Benchmark for C3H9B3Cl9N3Si3 (R3c)

Volume: experiment: 17.36 Å³/atom (diffraction) | calculated: r2SCAN+rVV10 16.21 Å³/atom